Calculated properties

crystal & symmetry & system & experiment & method & volume per atom [Å^3/atom] \\
\hline
BeSiN2 & Pmn21 & - & BeSiN2 (Pna21): volume = 8.36 Å³/atom (diffraction) & GGA-PBEsol & 8 \\
WTi2Si2C5 & R3m & at 5 GPa & - & r²SCAN & 12 \\